DFT results

Formula & Space group & Case & expt. & Method & Mean atomic volume [Å^3/atom] \\
\hline
V$_2$WGe$_6$ & C222, No. 21 & - & - & PET-MAD-S 1.6 (machine-learned potential) & 15 \\
GeSiCSn & R3m, No. 160 & - & - & r2SCAN+rVV10 & 18 \\
In$_2$AlSbAs$_2$ & I-4m2, No. 119 & - & - & PET-OMat-S (machine-learned potential) & 29 \\
ordered Zr$_{0.5}$Ti$_{0.5}$O$_2$ & Cmmm, No. 65 & +2.4% biaxial strain in the (001) plane & - & rigid-ion Morse (force field) & 12 \\
lanthanum tantalate (LaTaO$_4$) & P-4m2, No. 115 & - & LaTaO4 (Cmc21): volume 13.70 Å³/atom (diffraction) & RPBE & 13 \\
Ge$_2$SbAlSe$_5$ & P3m1, No. 156 & - & - & rev-vdW-DF2 & 23 \\
copper monosulfide (CuS) & P4$_2$/mmc, No. 131 & - & CuS (P63/mmc): volume 16.97 Å³/atom (diffraction) & PBE+U & 18 \\
ErPt$_2$Si$_2$ & I4/mmm, No. 139 & - & - & DFT-PBEsol & 17 \\
Mg$_2$CdZnO$_4$ & P3m1, No. 156 & P3m1 order with 30% unlike pairs & - & PET-OMat-S (machine-learned potential) & 13 \\
C$_3$Si$_5$ & Amm2, No. 38 & - & - & DFT-PBEsol & 12 \\
ScNbH$_2$ & Pmmm, No. 47 & +0.8% uniaxial strain along [100] & - & DFT-PBEsol & 11 \\
ordered Mg$_{0.2}$Zn$_{0.8}$O & C2/m, No. 12 & - & - & r2SCAN+D4 & 10 \\
ordered In$_{0.5}$Al$_{0.5}$N & P-6m2, No. 187 & - & - & DFT-r2SCAN & 13 \\
MnFe$_2$Pd$_3$Ni$_6$ & Pm, No. 6 & -1.5% uniaxial strain along [001] & - & MACE-MPA-0 (machine-learned potential) & 13 \\
Li$_2$SrGa$_2$ & I4/mmm, No. 139 & +2% biaxial strain in the (001) plane & - & DFT-PBE & 23 \\
Ta$_5$Ge$_3$ & I4/mcm, No. 140 & -1% uniaxial strain along [110] & - & PET-OMat-S (machine-learned potential) & 17 \\
8H-zinc sulphide & P6$_3$mc, No. 186 & started as P63mc (form 1) & volume 19.71 Å³/atom (8-layer polytype, diffraction) & Stillinger-Weber (force field) & 20 \\
Co$_2$PdNi$_2$ & R-3m, No. 166 & at 10 GPa & - & EAM (force field) & 11 \\
KCaF3 & Pm-3m & - & - & DFT (LDA) & 16 \\
tellurium dibromide (TeBr$_2$) & P4$_2$/mnm, No. 136 & - & - & rev-vdW-DF2 & 41 \\
La2PtO4 & I4/mmm & - & - & PET-OMat-S (machine-learned potential) & 15 \\
TiTaGe$_2$ & R-3m, No. 166 & - & - & DFT-PBE & 18 \\
Ti5NbN6 & P-3m1 & - & - & DFT-r2SCAN & 10 \\
ordered Mg$_{0.75}$Zn$_{0.25}$O & Pm-3m, No. 221 & - & - & revPBE+D3(BJ) & 10 \\